Formula & Space group & Case & Functional & Remark & Result & measured \\
\hline
ordered Ga0.75Al0.25As & P-4m2, tetragonal & - & DFT (LDA) & - & lowest zone-center optical phonon frequency (negative if imaginary) 62.19 cm^-1 & - \\
half-Heusler YPdBi & F-43m & +2% uniaxial strain along [110] & PET-MAD-S 1.6 (machine-learned potential) & - & strain energy per atom 3.193 meV/atom; tension-positive uniaxial stress 2.025 GPa & - \\
LiVOS & P3m1, trigonal & - & DFT (LDA) & doubtful & density of states N(E) averaged over approximately EF ± 0.2 eV 0.291 states/eV per atom & - \\
InGaAl2O6 & R3, rhombohedral & -0.8% biaxial strain in the (0001) plane & DFT-PBE & - & cell volume per atom 10.0 Å³ per atom & - \\
Al2ZrO5 & Cmcm, orthorhombic & - & DFT (r2SCAN) & - & cell volume per atom 11.1 Å³ per atom & - \\
diniobium carbide (Nb2C) & P-3m1, trigonal & +0.5% biaxial strain in the (0001) plane & DFT-PBEsol & - & lowest zone-center optical phonon frequency (negative if imaginary) 154.1 cm^-1 & - \\
PbCaZr2O6 & P4/mmm, tetragonal & - & LAK & doubtful & hole eff. mass (directional harmonic avg.) 1.855 mₑ & - \\
CdZnAl4O8 & F-43m, cubic & - & WC & - & cell volume per atom 10.1 Å³ per atom & - \\
ordered Ge0.75Si0.25 & P3m1, trigonal & - & DFT-PBE & without LO-TO splitting & highest-frequency Γ mode without LO–TO splitting 382 cm^-1 & - \\
Y2Fe5Ni5 & Amm2 & - & DFT-PBE & - & cell volume per atom 14.2 Å³ per atom & - \\
lithium iodide (LiI) & P63mc, hexagonal & - & DFT-PBEsol & - & ρ 3.491 g/cm³; nearest-neighbor distance averaged over all atoms 2.744 Å; lattice parameter a 4.497 Å; unit-cell edge length c 7.270 Å; mean distance between the iodine site and the 4 closest atoms 2.745 Å & LiI (Fm-3m): density 4.06 g/cm³ (298 K); LiI (P63mc): a = 4.514, c = 7.311 Å (film, X-ray diffraction) \\
GeSi11C2 & R3m & -1.2% biaxial strain in the (0001) plane & DFT-PBEsol & - & density of states N(E) averaged over approximately EF ± 0.4 eV 0.135 states/eV per atom; strain energy per atom 3.013 meV/atom; average in-plane stress (tensile positive) -2.194 GPa & - \\
ZrNbC2 & R-3m, rhombohedral & - & DFT (LDA) & - & density of states N(E) averaged over approximately EF ± 0.2 eV 0.315 states/eV per atom; Fermi-surface average of vF 6.312 10⁵ m/s & - \\
Mn3Co3AsP2 & P-62m & +4.5% shear strain between [1-100] and [11-20] & DFT (r2SCAN) & doubtful: it includes the strain energy of another functional's geometry & strain energy per atom 7.388 meV/atom & - \\
FeIr3Sn4 & R3 & +2.4% biaxial strain in the (0001) plane, other dimensions held & RPBE & not the ground state & Fermi-level density of states 0.668 states/eV per atom; spin polarization near the Fermi level -55.13 %; highest spin magnetic moment among all atomic sites 2.113 μB & - \\
SmRuSi & P4/nmm, tetragonal & +2.4% biaxial strain in the (001) plane & LDA (VWN) & - & magnetic moment per atom 2.00 μB/atom & unstrained SmRuSi (P4/nmm): saturation moment per atom 0.05 μB (magnetization) \\
SrCaHfZrO6 & F-43m & at 3 GPa & DFT (r2SCAN) & - & average electron effective mass 0.51 mₑ & - \\
manganese selenide (MnSe) & R-3m, rhombohedral & -0.75% biaxial strain in the (0001) plane & DFT-PBEsol & - & magnetic moment per atom 0.00 μB/atom & - \\
indium nitride (InN) & P63/mmc, hexagonal & - & DFT-PBE & - & cell volume per atom 13.4 Å³ per atom & InN (P63mc): volume 15.39 Å³/atom (diffraction) \\
In2AlNAs2 & Imm2, orthorhombic & - & PET-MAD-S 1.6 (machine-learned potential) & without LO-TO splitting & highest-frequency Γ mode without LO–TO splitting 446 cm^-1 & - \\
HfWTa2Si4 & Pm, monoclinic & - & DFT-PBE & - & mean distance between the tantalum site and the 7 closest atoms 2.666 Å & - \\
TaMoS4 & - & free-standing 2D crystal & WC & - & computed VBM–CBM gap 0.00 eV & - \\
ordered In0.25Ga0.75S & P3m1, trigonal & - & DFT (LDA) & - & hole eff. mass (directional harmonic avg.) 0.326 mₑ; Hill-averaged shear modulus GH 22.02 GPa; E_Hill 55.26 GPa; single-crystal elastic constant C11 111.9 GPa; single-crystal elastic constant C12 31.63 GPa & - \\
NdPdBi & F-43m, cubic & - & DFT-PBE & not the ground state & E_form -0.88 eV atom⁻¹ & - \\
InSbTe3 & - & sheet, on the lattice of BiSbTe3 & DFT-PBE & - & nearest-neighbor distance averaged over all atoms 3.013 Å; distance between the outermost atomic planes 7.146 Å; mean distance between the indium site and the 6 closest atoms 3.084 Å & - \\
InB2N3 & Cmcm & - & SevenNet-0 (machine-learned potential) & doubtful: it includes the strain energy of another functional's geometry & E_form -0.42 eV atom⁻¹ & - \\
ordered GaTe0.75Se0.25 & P3m1, trigonal & +1.5% biaxial strain in the (0001) plane & PBE+D3(BJ) & - & (0001) out-of-plane strain -0.922 % & - \\
AlB3N2As2 & Pmm2, orthorhombic & - & HSEsol & - & computed VBM–CBM gap 0.92 eV & - \\
Na2Pb6BiSbO12 & R-3, rhombohedral & - & PBE+D3 & doubtful: it includes the strain energy of another functional's geometry & E_form -1.27 eV atom⁻¹ & - \\
TiCo2PtSi4 & Pm, monoclinic & - & PET-OMat-S (machine-learned potential) & - & K0 157 GPa & - \\
phase III potassium nitrate & - & +1% uniaxial strain along [1-100] & HSE06@PBE & - & computed minimum direct energy gap 5.087 eV & - \\
TiO2(B) & C2/m & -1% uniaxial strain along [010] & DFT-PBE & - & strain energy per atom 0.926 meV/atom; tension-positive uniaxial stress -2.266 GPa & - \\